With r²SCAN, we obtain for orthorhombic BaN3Tc (Cmcm, #63) a density of 5.672 g cm⁻³, an avg. NN distance rNN of 1.820 angstrom, a lattice parameter a of 4.261 angstrom, a cell length b of 13.10 angstrom, a c-axis lattice parameter of 5.817 angstrom and an average distance from the Tc site to its 4 nearest neighbors of 1.899 angstrom.

Calculations on monoclinic Ba3SSe3Sr3Te2 (Cm, #8) with PBEsol yield a mean atomic volume of 33.9 Å^3/atom.

Calculations on tetragonal MgRuSc2 (P4/mmm, #123) (using the MgSc2Zr cell parameters) with r²SCAN yield a lowest q = 0 optical phonon frequency ν_opt (minus sign if imaginary) of 98.75 1/cm.

With optB86b-vdW, we obtain for wolframite-type InVO4 (P2/c) (-0.75% biaxial strain in the (100) plane) a calculated minimum vertical band gap of 1.661 eV.

Calculations on TaAlSn (Imma) with vdW-DF-cx (remark: doubtful: it includes the strain energy of another functional's geometry) yield an E_f of 0.09 eV/atom.

Calculations on tetragonal CdP2Si (I-42d, #122) (ε_[100] = +1.5%, uniaxial) with PBEsol yield a calculated minimum vertical band gap of 1.184 eV. Experimentally, unstrained CdP2Si (chalcopyrite, I-42d) has a smallest direct gap of 2.65 eV (293 K, thermoreflectance).

Calculations on Sr2LaTaO6 (R-3) (on the lattice of Ca2LaTaO6) with PBEsol (remark: without LO-TO splitting) yield an ω_max(Γ) of 813 1/cm.

Calculations on tetragonal Pd7V (I4/mmm, #139) (ε_[110] = +2%, uniaxial) with HSE06 (remark: without LO-TO splitting) yield an ω_max(Γ) of 237 1/cm.

Calculations on TiPt3 (I4/mmm) with r²SCAN yield a DOS within ~0.2 eV of EF of 0.536 states/eV per atom and a Fermi-surface average of vF of 3.789 10⁵ m/s.

Calculations on wurtzite ZnO (P63mc) (+2.4% biaxial strain in the (10-10) plane) with r²SCAN+D4 yield a calculated minimum vertical band gap of 1.119 eV. As measured, unstrained ZnO (wurtzite, P63mc) has a band gap of 3.37 eV.

Calculations on trigonal BaCu2MgP2 (P-3m1, #164) ((11-20) in-plane biaxial strain of +0.5%) with r²SCAN yield an out-of-plane strain normal to (11-20) of -0.261 %.

Calculations on tetragonal CdGa2O4 (P-42m, #111) with PBEsol yield an effective mass of electrons of 0.24 m₀.

Calculations on triclinic AgI5Zn2 (P1, #1) with r²SCAN yield a one-third of the trace of the high-frequency dielectric tensor of 4.134 and a polarization-averaged long-wavelength refractive index of 2.033.

With r²SCAN, we obtain for In2Al3As5 (Imm2) an E_f of -0.53 eV/atom.

With vdW-DF3-opt2, we obtain for tetragonal Cu2Si2Y (I4/mmm, #139) a lowest q = 0 optical phonon frequency ν_opt (minus sign if imaginary) of 110.4 1/cm.

Calculations on tetragonal Ag5Al4In2LiSe12 (I-4, #82) with r²SCAN yield a mean atomic volume of 25.5 Å^3/atom.

Calculations on orthorhombic CuO2SSi (Pmc21, #26) (pressure: 4 GPa) with r²SCAN+rVV10 yield a mean atomic volume of 12.9 Å^3/atom.

With WC, we obtain for Au2PdIn (I-4m2) a DOS within ~0.2 eV of EF of 0.388 states/eV per atom.

Calculations on orthorhombic Fe3Se (Cmcm, #63) with HSE06 yield a DOS within ~0.2 eV of EF of 0.307 states/eV per atom, a spin polarization near the Fermi level of -35.40 % and a maximum site-projected spin moment of 3.263 μB.

Calculations on chalcopyrite BeSiN2 (I-42d) with PBEsol (remark: without LO-TO splitting) yield an ω_max(Γ) of 884 1/cm.

With LDA, we obtain for orthorhombic AlAs3Ga2 (C2221, #20) an E_f of -0.39 eV/atom.

Calculations on orthorhombic Nb3Pd (Cmmm, #65) with r²SCAN yield a Fermi-surface average of vF of 4.744 10⁵ m/s, an isotropically averaged Drude plasma energy of 6.049 eV, a product of resistivity and electron mean free path, averaged over directions of 7.961 10⁻¹⁶ Ω m² and an energy relative to the Pm-3n phase of -10.95 meV atom⁻¹.

With r²SCAN+rVV10, we obtain for orthorhombic Co2Fe3Zr (Imm2, #44) a mean atomic volume of 13.1 Å^3/atom.

Calculations on hexagonal MoSe4V (P-6m2, #187) (using the MoVS4 cell parameters) with PBEsol yield a DOS within ~0.2 eV of EF of 0.357 states/eV per atom, a spin polarization near the Fermi level of -9.20 % and a maximum site-projected spin moment of 0.830 μB.

Calculations on orthorhombic AuB4Ba2Ir2Rh (C222, #21) with PBEsol (remark: without LO-TO splitting) yield an ω_max(Γ) of 633 1/cm.

Calculations on cubic AgLu2Sn (Fm-3m, #225) with AM05 yield an E_f of -0.45 eV/atom.

With HISS, we obtain for rhombohedral CdHgSTe (R3m, #160) ((10-10) in-plane biaxial strain of -3.6%) a mean atomic volume of 28.6 Å^3/atom.

With r²SCAN, we obtain for triclinic BiLa3O12Sc4 (P1, #1) a longitudinal wave velocity of the polycrystalline aggregate of 6.191 km s⁻¹, a transverse acoustic velocity vT in polycrystalline form of 3.485 km s⁻¹ and a Debye characteristic temperature from elastic data of 485.5 K.

With PET-OMAD-S (machine-learned potential), we obtain for fcc Ir a mean atomic volume of 14.0 Å^3/atom. Experimentally, it has a volume of 14.15 Å³/atom (diffraction).

With PBEsol, we obtain for BaAu2SiSe4 (I222) an effective mass of electrons of 0.25 m₀.

With PBEsol, we obtain for tetragonal F5Fr2NbO (I4mm, #107) (ε_[100] = -4.5%, uniaxial) a lowest q = 0 optical phonon frequency ν_opt (minus sign if imaginary) of 16.16 1/cm, a one-third of the trace of the high-frequency dielectric tensor of 2.372 and a polarization-averaged long-wavelength refractive index of 1.540.

With MACE-MPA-0+D3(BJ) (machine-learned potential), we obtain for triclinic Mo4SSe5Te2 (P1, #1) a bulk modulus B of 53 GPa.